DFT results

Experiment gives CuAlS2 (I-42d) a volume of 18.38 Å³/atom (diffraction). MACE-MPA-0 (machine-learned potential) gives chalcopyrite CuAlS2 an average volume per atom of 18.8 Å³ per atom.

When YGa2 (P6/mmm) is measured, the volume is 21.05 Å³/atom (diffraction). PBE gives YGa2 in P6/mmm an average volume per atom of 21.3 Å³ per atom.

In the lab, ZrCl4 (P2/c) shows a volume of 27.82 Å³/atom (diffraction). PBE+D3(BJ) predicts that ZrCl4 in P2/c has an average volume per atom of 27.2 Å³ per atom.

Experiment gives MoO3 (Pnma) a volume of 12.69 Å³/atom (diffraction). r2SCAN predicts that MoO3 in P4/nmm has an average volume per atom of 14.2 Å³ per atom.